crystal	space group	case	theory	remark	result	experiment
BaBrHO	P6₃mc	-	SG4	-	ε_s 7.6	-
SeZn	Cmc2₁	-	LDA	-	atomic volume 21.8 Å³ per atom	SeZn (F-43m): volume 22.76 Å³/atom (diffraction)
AgAlZr₂	P4/mmm	-	r²SCAN	-	wavenumber of the lowest-lying optical phonon at the Brillouin zone centre (negative if imaginary) 110.7 cm^-1	-
AlCl₈Cu₂Sc	C2	-	GGA-PBEsol	doubtful: it relaxed to a cell whose proportions differ from the given one's by over 8%	aggregate compressional wave velocity V_P 2.348 km/s; transverse acoustic velocity v_T in polycrystalline form 1.437 km/s; elastic-constant Debye temperature T_D 161.0 K	-
ordered In₀.₆Ga₀.₄As₀.₈Sb₀.₂	R3m	at 4.5 GPa	HSE06	-	calculated energy band gap 0.00 eV	-
CuNbO3	C2/m	+1% biaxial strain in the (001) plane	HSE06	-	wavenumber of the lowest-lying optical phonon at the Brillouin zone centre (negative if imaginary) 39.67 cm^-1	-
half-Heusler GePtTi	-	+3% biaxial strain in the (110) plane	GW (G0W0@PBE)	-	calculated min. direct gap 1.760 eV	-
Cd₂MnS₃	P6₃mc	-	GGA-PBEsol	not the ground state	calculated energy band gap 0.30 eV	-